InB7N8 (#8) / PET-MAD-S 1.6+D3(BJ) (machine-learned potential) / volume: 11.6 Å3/atom
PbGe2SnTe5 (#156), biaxially strained by +2% in the (0001) plane / rev-vdW-DF2 / total energy per atom referenced to zero strain: 3.276 meV per atom / mean in-plane stress σ_∥ (positive = tensile): 0.887 GPa
PbGeSi14 (P-42m), +0.8% uniaxial strain along [001] / HSE06 hybrid DFT / calculated minimum direct band gap: 0.574 eV
iron cobalt palladium boride FeCo2PdB4 (#6) / DFT (PBEsol) / volume: 8.2 Å3/atom
Li3Ga (Fm-3m) / DFT-LDA / DOS near E_F (about ±0.2 eV): 0.382 states/eV per atom / average Fermi velocity: 8.269 10⁵ m/s
cadmium titanium tin oxide Cd2TiSnO6 (#146), +2% biaxial strain in (0001), no Poisson relaxation / DFT (PBEsol) / total energy per atom referenced to zero strain: 11.62 meV per atom / mean in-plane stress σ_∥ (positive = tensile): 7.547 GPa
NaCuTe (P4/nmm) / DFT-LDA / volume: 21.0 Å3/atom; vs experiment: volume = 22.73 Å³/atom (diffraction)
Hf3ZrO8 (Pmm2), +1.6% biaxial strain in the (100) plane, other dimensions held / DFT (PBEsol) / CBM effective mass: 0.99 m0
rutile VO2 (P42/mnm) / CHGNet 0.3.0 (machine-learned potential) (remark: doubtful: it relaxed to a cell whose proportions differ from the given one's by over 8%) / c44: 58.36 GPa / Poisson's ratio (Hill): 0.366
BN (#187), biaxially strained by -1.5% in the (0001) plane / DFT-LDA / total energy per atom referenced to zero strain: 14.85 meV per atom / mean in-plane stress σ_∥ (positive = tensile): -18.68 GPa
SnGeSc4Se4Te4, 2D slab / DFT (PBE) (remark: doubtful: it includes the strain energy of another functional's geometry) / heat of formation: -1.11 eV/atom
Ge3C5 (#215) / DFT (PBEsol) / K_0: 221 GPa
intermetallic MnPb (#221) / DFT (PBEsol) / magnetic moment: 1.91 Bohr magnetons per atom
barium titanium telluride BaTiTe3 (#194) / AM05 (remark: doubtful: it includes the strain energy of another functional's geometry) / heat of formation: -1.05 eV/atom
Ta2SnCGe2 (#119) / AM05 / DOS near E_F (about ±0.2 eV): 0.622 states/eV per atom
TiPtCo2Si4 (Pm) / DFT (PBEsol) / heat of formation: -0.56 eV/atom
In2B3As5 (#44) / r2SCAN meta-GGA / density: 5.651 g cm⁻³ / average nearest-neighbor distance: 2.212 Å / unit-cell edge length a: 3.679 Å / lattice constant b: 18.52 Å / c: 5.493 Å / average first-shell bond length around the As site: 2.155 Å
Cd4SnSeTe4 (#160) / DFT-LDA / heat of formation: -0.28 eV/atom
Pt3CoGe2Si2 (#99) / r2SCAN meta-GGA / DOS near E_F (about ±0.2 eV): 0.194 states/eV per atom
ordered MoTe0.5S1.5 (#8), +3% axial strain along [001] at fixed cross-section / DFT-LDA / hole conductivity effective mass (directional harmonic mean): 0.809 m0
barium cadmium antimonide Ba3Cd2Sb4 (#12), -1% uniaxial strain parallel to [010] / DFT (PBE) / total energy per atom referenced to zero strain: 0.467 meV per atom / uniaxial stress σ (positive in tension): -0.386 GPa
Cr3Mn3Zn2C2 (P-4m2) / DFT (PBE) / magnetic moment: 1.10 Bohr magnetons per atom
intermetallic LiGa3 (#221) / r2SCAN meta-GGA / volume: 16.0 Å3/atom
MgIn (P4/mmm), -2% biaxial strain in the (110) plane / DFT (PBE) / lowest q = 0 optical phonon frequency ν_opt (minus sign if imaginary): 122.0 1/cm